r²SCAN predicts that the (010) surface of In3GaAs2Sb2 in Cm (8.8 Å film) has an ionization potential (IP) of 4.95 eV.

PBE+rVV10L gives an isolated sheet of monoclinic ordered W0.75Mo0.25S0.25Te1.75 in Pm, monoclinic (1-layer slab) a N(E) within ~0.2 eV of E_F of 0.266 states/eV per atom.

PET-OMat-S (machine-learned potential) gives the (0 0 1) face of monoclinic Ni-Cu compound NiCu4 in C2/m, monoclinic (thickness t = 10.9 Å) a surface energy σ of 1.68 J m-2.

PET-MAD-S 1.6 (machine-learned potential) predicts that AgCuAl2 in Imm2 (remark: without LO-TO splitting) has an ω_max(Γ) of 316 cm⁻¹.

GGA-PBEsol predicts that a sheet of ZrSn2S6 has a conduction band minimum below the vacuum level of 5.80 eV.

SevenNet-0 (machine-learned potential) predicts that trigonal Ti3W3Al2C4 (titanium tungsten aluminum carbide) in P-3m1, trigonal has a G_Hill of 42.74 GPa, a Young's modulus (Voigt–Reuss–Hill average) of 118.6 GPa, a second-order elastic constant C11 of 260.6 GPa, a second-order elastic constant C12 of 146.6 GPa, a second-order elastic constant C13 of 138.1 GPa and a second-order elastic constant C33 of 227.0 GPa.

r²SCAN+D3(BJ) predicts that VOCl in Pmmn (under +1.5% of biaxial strain in the (001) plane) has a theoretical maximum bandgap in the neighbourhood of the Fermi energy of 0.235 eV and a theoretical HOMO-LUMO energy gap ΔE_HL of 0.235 eV. In the lab, unstrained VOCl (orthorhombic layered oxyhalide (FeOCl type), Pmmn) shows a band gap of 2.0 eV (optical absorption).

r²SCAN predicts that B3 BeTe has a theoretical maximum bandgap in the neighbourhood of the Fermi energy of 2.375 eV and a theoretical HOMO-LUMO energy gap ΔE_HL of 2.375 eV. Experiment gives it a band gap of 2.8 eV.

MACE-MPA-0 (machine-learned potential) gives antiperovskite Ca3NBi in Pm-3m a G_Hill of 39.40 GPa, a Young's modulus (Voigt–Reuss–Hill average) of 94.19 GPa, a second-order elastic constant C11 of 96.74 GPa, a second-order elastic constant C12 of 28.86 GPa, a second-order elastic constant C44 of 43.54 GPa and a Poisson's ratio (Hill) of 0.195.

vdW-DF-cx gives the (11-20) face of rhombohedral AgCrS2 (silver chromium sulfide) in R3m, rhombohedral (thickness t = 3.5 Å) a net magnetic moment μ of 0.75 μ_B/atom.

r²SCAN predicts that A15 Nb3Ir has a formation energy from the elements of -0.49 eV/atom.

r²SCAN gives the (010) surface of HfWO4 in Cmmm (10.5 Å film) (remark: doubtful: it includes the strain energy of another functional's geometry) a surface energy σ of 1.02 J m-2.